First-principles data

Task: estimate the r2SCAN+SOC result for ordered Ba0.5Sr0.5F [No. 166] (+1.5% biaxial strain in the (0001) plane).
Answer: V/N 29 Å3/atom

Task: estimate the LDA result for Nb1 P2 [No. 191].
Answer: V/N 14 Å3/atom

Task: estimate the SevenNet-0 (machine-learned potential) result for Cr1 La2 Mo1 O8 [No. 5] (+1% uniaxial strain along [001]).
Answer: V/N 14 Å3/atom

Task: estimate the HSE06 result for B4 Mo3 [No. 71].
Answer: V/N 9 Å3/atom

Q: What does HSE12 give for Co1 Cu2 Ni1 Ru2 Ti6 [No. 107]?
A: The V/N is 14 Å3/atom.

Q: What does HSE06 give for Al2 La1 Pt2 Sc1 [No. 164] (at 12 GPa)?
A: The V/N is 18 Å3/atom.

Task: estimate the PET-OMat-S (machine-learned potential) result for Cu1 Ga1 Mg2 Se4 [No. 121] (+1.6% uniaxial strain along [110]).
Answer: V/N 25 Å3/atom

Q: What does optB88-vdW give for Se2 Te1 [No. 12] (-1% uniaxial strain along [001])?
A: The V/N is 29 Å3/atom.

Q: What does PBEsol give for Mo1 N4 Ti1 Zr2 [No. 139]?
A: The V/N is 11 Å3/atom.

Task: estimate the EAM (force field) result for Al3 Au5 Co1 Zr3 [No. 44] (remark: doubtful: it relaxed to a cell whose proportions differ from the given one's by over 8%).
Answer: V/N 19 Å3/atom

Task: estimate the PBEsol result for ordered Sc0.5Ga0.5N [No. 164].
Answer: V/N 10 Å3/atom

Q: What does PBEsol give for Rb2AcBiS4 [P2/m] (at 4 GPa)?
A: The V/N is 28 Å3/atom.

Task: estimate the PBEsol result for La2AgCu [Amm2].
Answer: V/N 26 Å3/atom

Q: What does PBEsol give for ordered Mg0.25Cd0.75S0.5Te0.5 [No. 42]?
A: The V/N is 29 Å3/atom.

Q: What does PET-MAD-S 1.6 (machine-learned potential) give for La1 Pd1 Si1 [No. 187] (-1.2% uniaxial strain along [1-100])?
A: The V/N is 22 Å3/atom.

Q: What does BEEF-vdW give for Cu1 Pt2 Y2 [No. 71]?
A: The V/N is 21 Å3/atom.

When CaF2 (Fm-3m) is measured, the volume is 13.58 Å³/atom (diffraction).
Task: estimate the r2SCAN+SOC result for cubic CaF2.
Answer: V/N 13 Å3/atom

Task: estimate the PET-MAD-S 1.6+D3(BJ) (machine-learned potential) result for S2 Se4 Zr3 [No. 164].
Answer: V/N 24 Å3/atom

Task: estimate the rVV10 result for ordered InAl0.5Ga0.5O3 [No. 8].
Answer: V/N 13 Å3/atom

Task: estimate the HSE06 result for Na2WOCl5 [I4mm].
Answer: V/N 28 Å3/atom

Q: What does SCAN give for Cr1 Ga4 [No. 229]?
A: The V/N is 17 Å3/atom.

Task: estimate the r2SCAN-L result for Si5C3Ge2 [I-4m2] (-1.6% biaxial strain in the (001) plane).
Answer: V/N 14 Å3/atom

Q: What does r²SCAN give for NaGaSnO4 [I-4]?
A: The V/N is 16 Å3/atom.

Task: estimate the r2SCAN+rVV10 result for Hg1 Pb1 Se2 [No. 160].
Answer: V/N 32 Å3/atom